First-principles data

TaP (space group P6_3/mmc, #194), at a pressure of 7.5 GPa
functional: MACE-MPA-0 (machine-learned potential)
volume per atom: 14.9 A^3/atom

KCNSe (space group Pbcm, #57)
functional: DFT-PBEsol
calculated minimum direct band gap: 3.648 eV

LiPbTiH6 (space group P4_2/mmc, #131)
functional: rSCAN
remark: doubtful: it includes the strain energy of another functional's geometry
energy relative to the ordered F-43m structure: 37.61 meV per atom

SnGe4SeTe4 (space group R3m), +1.2% biaxial strain in the (0001) plane
functional: rVV10
E(ε) − E(0): 2.011 meV per atom
⟨σ∥⟩ (tension positive): 0.901 GPa

CaY6Li (space group P-6m2, #187)
functional: PET-OMAD-S (machine-learned potential)
formation energy per atom: 0.15 eV atom⁻¹

Na2La2Si3O10 (space group I4/mmm), -2.4% biaxial strain in the (001) plane, other dimensions held
functional: DFT-r2SCAN
CBM effective mass: 1.11 m_e

CdZn5O6 (space group Cm), +1% uniaxial strain along [100]
functional: DFT-PBE
calculated energy gap: 0.41 eV

CoPdSi2 (space group P2_1, #4), +2% (100) biaxial strain
functional: DFT-r2SCAN
calculated energy gap: 0.00 eV

alpha-FeSO4 (space group Cmcm, #63), uniaxial [100] strain of -1.2%
functional: HSE03
maximum spin magnetic moment on a single atom: 3.722 μB
experimental value: unstrained FeSO4 (CrVO4 type, Cmcm): ordered moment = 4.1 μB (for Fe)

antifluorite Na2S (space group Fm-3m)
functional: PET-OMat-S (machine-learned potential)
lowest optical phonon frequency at Γ (imaginary shown as negative): 178.5 cm⁻¹

ordered In0.5Ga1.5BAs3 (space group P3m1, #156)
functional: PET-OMAD-S (machine-learned potential)
B0: 74 GPa

LaScO3 (space group P3m1, #156)
functional: GW (G0W0@PBE)
calculated energy gap: 5.35 eV
experimental value: LaScO3 (Pnma): band gap = 6.0 eV (onset of optical conductivity)

ordered AlAs0.5Sb0.5 (space group R3m, #160)
functional: SevenNet-l3i5 (machine-learned potential)
B0: 56 GPa

double perovskite Ba2ZnMoO6, at a pressure of 4.5 GPa
functional: DFT-PBE
unit-cell parameter a: 8.100 Å
ρ_calc: 6.648 g cm⁻³
average nearest-neighbour interatomic distance: 2.135 Å
Zn-site bond length averaged over the 6 nearest neighbours: 2.122 Å
experimental value: Ba2ZnMoO6 (Fm-3m) at ambient pressure: a = 8.103 Å

Cd2Zn2S3Se (space group P3m1)
functional: MACE-MPA-0 (machine-learned potential)
lowest optical phonon frequency at Γ (imaginary shown as negative): 33.44 cm⁻¹

rock-salt SrSe (space group Fm-3m, #225)
functional: DFT-PBEsol
harmonic mean of the directional hole effective masses: 0.404 m_e